[r²SCAN] PbSn3TeSe3 in Amm2: average volume per atom = 29.7 Å^3/atom
[GGA-PBEsol] BaSr2CaTe4 in P2/m: formation energy from the elements = -1.69 eV/atom
[MACE-MPA-0 (machine-learned potential)] tetragonal U2Rh2In in #127: formation energy from the elements = -0.38 eV/atom
[GGA-PBEsol] tetragonal MgY2Ni4Si3 in #115: density of states N(E) averaged over approximately EF ± 0.2 eV = 0.656 states/eV per atom
[GGA-PBEsol] Li2SnGeS4 in Cm, -1.5% biaxial strain in the (100) plane (remark: doubtful): electron band mass = 0.41 m_0
[TPSS] tetragonal Mg5Pd4Co in #123: density of states N(E) averaged over approximately EF ± 0.2 eV = 0.397 states/eV per atom
[GGA-PBEsol] chalcopyrite CuInTe2: single-crystal elastic constant C44 = 28.34 GPa, isotropic Poisson ratio (VRH) = 0.320, longitudinal sound speed in the polycrystalline material = 3.591 km/s, transverse elastic wave velocity in the polycrystal = 1.847 km/s, Debye characteristic temperature from elastic data = 199.0 K [measured: Poisson's ratio = 0.313, longitudinal speed of sound = 3.52 km/s (at room temperature, by ultrasonic pulse-echo, on a polycrystal), transverse speed of sound = 1.853 km/s (polycrystal, 295 K, ultrasonic pulse-echo), Debye temperature = 195 K (calorimetric, specific heat)]
[HSE] trigonal ZrCo2As2 in #164: density of states N(E) averaged over approximately EF ± 0.2 eV = 0.397 states/eV per atom
[GGA-PBEsol] orthorhombic SrO2 in #62, biaxial ε∥ = +1.5%, (010) plane: average volume per atom = 17.4 Å^3/atom [measured: unstrained SrO2 (I4/mmm): volume = 13.76 Å³/atom (diffraction)]
[r²SCAN+D3(BJ)] Al3B3N5Sb in Cm: lattice parameter along the a axis = 14.99 Å, unit cell dimension b = 2.853 Å, c = 10.61 Å, mass per unit volume = 2.896 g/cm3, ⟨dNN⟩ = 1.645 Å, lattice parameter β (conventional cell) = 129.5 °
[PET-OMat-S (machine-learned potential)] orthorhombic CeRuCo in #74: bulk elastic modulus = 129 GPa
[r²SCAN] CrOs3 in Pmmn: bulk elastic modulus = 387 GPa
[MS0] tetragonal SrPtGa2Sn in #107, P = 10 GPa: density of states N(E) averaged over approximately EF ± 0.2 eV = 0.351 states/eV per atom
[HSE] hexagonal BaF2: computed band gap Eg = 8.00 eV [measured: BaF2 (Fm-3m): band gap = 10.6 eV (probably a direct gap, at 298 K, by two-photon absorption)]
[r²SCAN] SrNiH6 in R-3m (remark: doubtful: two programs disagree under PBEsol): reflectivity R(λ = 589 nm) = 18.01 %
[PET-OMAD-S (machine-learned potential)] Ta4Zr3W in P4/mmm: average volume per atom = 18.8 Å^3/atom